Calculated properties

When GaTe (C2/m) is measured, the volume is 29.94 Å³/atom (diffraction). With RPBE, we obtain for monoclinic gallium telluride (C2/m, no. 12) (remark: it relaxed far from the starting structure) a volume of 42.1 Å³/atom.
Experimentally, CoTiO3 (R-3) has a highest zone-centre phonon of 693 cm⁻¹ (ilmenite, single crystal, 300 K, polarized Raman scattering). With r2SCAN+D4, we obtain for CoTiO3 (R-3) (remark: without LO-TO splitting) a top optical phonon of 683 cm-1.